Computed values

trigonal SnPb7 [#156] by PET-OMat-S (machine-learned potential) (remark: without LO-TO splitting) → ω_max(Γ) 129 cm^-1
tetragonal HfSiTe [#129] by r2SCAN+rVV10 (remark: without LO-TO splitting) → ω_max(Γ) 331 cm^-1
GaSe, sheet, +0.75% biaxial strain in its plane by PET-OMat-S (machine-learned potential) (remark: without LO-TO splitting) → ω_max(Γ) 288 cm^-1
Li3GeC2 [Imm2] by PET-MAD-S 1.6 (machine-learned potential) (remark: without LO-TO splitting) → ω_max(Γ) 1891 cm^-1
tetragonal PdK2Cl4 [#123], biaxially strained by +1.5% in the (001) plane, cell otherwise fixed by PET-OMAD-S+D3(BJ) (machine-learned potential) (remark: without LO-TO splitting) → ω_max(Γ) 333 cm^-1 [experimental value: unstrained PdK2Cl4 (P4/mmm): highest zone-centre phonon = 336 cm⁻¹ (vibrational spectroscopy)]
tetragonal CrWV2N2 [#99] by PET-OMat-S (machine-learned potential) (remark: without LO-TO splitting) → ω_max(Γ) 626 cm^-1
trigonal MoWN2 [#156], +0.75% [0001] uniaxial strain by MACE-MPA-0 (machine-learned potential) (remark: without LO-TO splitting) → ω_max(Γ) 532 cm^-1
AlBAs2 [R3m] by PET-OMAD-S (machine-learned potential) (remark: without LO-TO splitting) → ω_max(Γ) 624 cm^-1
orthorhombic tridymite (SiO2) [C2221], +1.2% biaxial strain in the (001) plane by DFT (PBE) (remark: without LO-TO splitting) → ω_max(Γ) 1221 cm^-1 [experimental value: unstrained SiO2 (rutile (stishovite), P42/mnm): highest zone-centre phonon = 967 cm⁻¹ (Raman scattering)]
L12 Pt3Ti, ε_biax = -2.4% in the (001) plane by MACE-MPA-0 (machine-learned potential) (remark: without LO-TO splitting) → ω_max(Γ) 203 cm^-1
rhombohedral AgLiH2 [#166] by PBE+D3 (remark: without LO-TO splitting) → ω_max(Γ) 1673 cm^-1
hexagonal SnGe [#186], ε_biax = +1.2% in the (11-20) plane by DFT (PBE) (remark: without LO-TO splitting) → ω_max(Γ) 218 cm^-1
orthorhombic Zr2NbO6 [#71] by SevenNet-0 (machine-learned potential) (remark: without LO-TO splitting) → ω_max(Γ) 535 cm^-1
hexagonal MgLa4OS6 [#186], fixed La4MnOS6 cell by PET-OMat-S (machine-learned potential) (remark: without LO-TO splitting) → ω_max(Γ) 363 cm^-1
trigonal CdHgSe2 [#156], at 1 GPa by DFT (PBE) (remark: without LO-TO splitting) → ω_max(Γ) 176 cm^-1
tetragonal CuBaTeF [#129] by DFT (PBEsol) (remark: without LO-TO splitting) → ω_max(Γ) 245 cm^-1
rhombohedral TiAl2BaO6 [#155] by rigid-ion Morse (force field) (remark: without LO-TO splitting) → ω_max(Γ) 847 cm^-1
orthorhombic Mo2Ta3C5 [#71] by DFT (PBE) (remark: without LO-TO splitting) → ω_max(Γ) 672 cm^-1
orthorhombic BP [#42] by DFT-LDA (remark: without LO-TO splitting) → ω_max(Γ) 984 cm^-1 [experimental value: BP (zinc blende, F-43m): highest zone-centre phonon = 794 cm⁻¹ (300 K, Raman scattering)]
Ga [Cmce], at 8 GPa by PET-OMat-S (machine-learned potential) (remark: without LO-TO splitting) → ω_max(Γ) 273 cm^-1 [experimental value: Ga (Cmce) at ambient pressure: highest zone-centre phonon = 246 cm⁻¹ (Raman scattering)]
L10 FePt [P4/mmm], +0.5% biaxial strain in the (001) plane by DFT (PBEsol) (remark: without LO-TO splitting) → ω_max(Γ) 238 cm^-1
hexagonal Ru6LaLuSi4 [#191] by PET-OMAD-S (machine-learned potential) (remark: without LO-TO splitting) → ω_max(Γ) 467 cm^-1
orthorhombic Ru12Mo3W [#25] by PET-OMat-S (machine-learned potential) (remark: without LO-TO splitting) → ω_max(Γ) 214 cm^-1
tetragonal GaScN2 [#123] by DFT (PBEsol) (remark: without LO-TO splitting) → ω_max(Γ) 551 cm^-1
rhombohedral BiNaS2 [#166] by MACE-MPA-0 (machine-learned potential) (remark: without LO-TO splitting) → ω_max(Γ) 246 cm^-1
orthorhombic ZrSiO4 [#65] by LDA+U (remark: without LO-TO splitting) → ω_max(Γ) 853 cm^-1 [experimental value: ZrSiO4 (zircon, tetragonal, I41/amd): highest zone-centre phonon = 1008 cm⁻¹ (Raman spectroscopy)]
trigonal ZnHgCd2Te4 [#156] by SevenNet-0 (machine-learned potential) (remark: without LO-TO splitting) → ω_max(Γ) 156 cm^-1
hexagonal diamond Si, ε_biax = -0.75% in the (0001) plane by DFT (PBEsol) (remark: without LO-TO splitting) → ω_max(Γ) 510 cm^-1 [experimental value: unstrained Si (4-layer polytype, P63/mmc): highest zone-centre phonon = 516 cm⁻¹ (powder, Raman at room temperature)]
hexagonal ZnPbSe2 [#186] by DFT (r2SCAN) (remark: without LO-TO splitting) → ω_max(Γ) 210 cm^-1
monoclinic Sb4S3Te3 [#12] by PET-OMat-S+D3(BJ) (machine-learned potential) (remark: without LO-TO splitting) → ω_max(Γ) 244 cm^-1
MgAg2 [Fd-3m] by DFT (r2SCAN) (remark: without LO-TO splitting) → ω_max(Γ) 255 cm^-1
tetragonal ZrHf3O8 [#111] by DFT (PBEsol) (remark: without LO-TO splitting) → ω_max(Γ) 718 cm^-1